Calculated properties

| compound | space group | case | functional | result | measured |
|---|---|---|---|---|---|
| hexagonal Zr3N2S | P6_3/mmc | - | r²SCAN+rVV10 | volumetric mass density 6.73 g/cm3; cohesive energy 7.02 eV per atom; N(E_F) 0.25 per eV per atom | - |
| trigonal Na2Al2O7B2 | P-31c | - | r²SCAN+rVV10 | total magnetic moment per atom 0.00 μB per atom | - |
| hexagonal Au3K4 | P6_3/m | - | a learned potential, on a structure that the potential relaxed and DFT didn't | volume of the MLFF-optimized structure without DFT optimization 36.41 Å³/atom; MLIP formation energy (MLIP-relaxed structure, no DFT relaxation) -0.063 eV per atom; MLIP energy above competing phases (MLIP-relaxed structure, no DFT relaxation) 73 meV/atom | - |
| monoclinic Ga2InSe3 | Cm | - | r²SCAN+rVV10 | m_h* along the heaviest direction 1.68 m_0; vertical energy spacing from the valence band edge to the next band below 1.26 eV; smallest splitting between the lowest and next conduction bands near the conduction band minimum 0.74 eV; smallest energy separation to the next band among states near the valence band maximum 1.16 eV; magnitude of the exchange splitting of the conduction band edge 0.00 eV; splitting between the spin-up and spin-down valence band maxima 0.00 eV | - |
| cubic Sn4Cu3Rh8Ti | Pm-3m | - | DFT-r2SCAN | volumetric mass density 10.76 g/cm3; E_hull (compound itself excluded from the hull) -10 meV/atom; cohesive energy 5.01 eV per atom; N(E_F) 0.25 per eV per atom | - |
| MgCu2ZnGe2 | P4/nmm | - | DFT-r2SCAN | phonon contribution to the resistivity at T = 300 K along the best-conducting axis 8.46 μΩ-cm; ρ_max/ρ_min over crystal directions 1.83; Ziman resistivity ρ_e-ph at T = 77 K (r²SCAN) 1.63 μΩ-cm; temperature coefficient of resistivity (TCR) due to electron-phonon scattering at 300 K, calculated with r2SCAN 0.359 % per K; r2SCAN Drude scattering time τ at 300 K 13.6 fs; plasma energy ħω_p (r2SCAN) 6.02 eV | - |
| tetragonal potassium borohydride (KBH4) | P4_2/nmc | - | r²SCAN+rVV10 | volume per atom 11.6 Å³/atom | volume 12.01 Å³/atom (diffraction) |
| orthorhombic Li9B18P | Amm2 | - | DFT-r2SCAN | volume per atom 9.0 Å³/atom | - |
| trigonal AlInTeO6 | P312 | temperature: 300, carriers: electrons, doping: 19 | AMSET in r²SCAN with spin-orbit coupling | AMSET electron drift mobility at T = 300 K 139 cm²/(V s); n-type Seebeck coefficient S (10¹⁹ cm⁻³, 300 K, AMSET) -129 μV K⁻¹; AMSET-calculated power factor (PF) at 300 K, maximised over electron concentration 3.3 μW/(cm K²) | - |
| cubic cesium zirconium iodide | - | - | DFT-r2SCAN | volume per atom 46.0 Å³/atom | - |
| cubic CuSrSi | P2_13 | - | DFT-r2SCAN | volumetric mass density 4.48 g/cm3; E_hull (compound itself excluded from the hull) 36 meV/atom; cohesive energy 3.82 eV per atom; N(E_F) 0.36 per eV per atom | - |
| NbH | Cmme | - | DFT-r2SCAN | ΔE_f -0.21 eV per atom | - |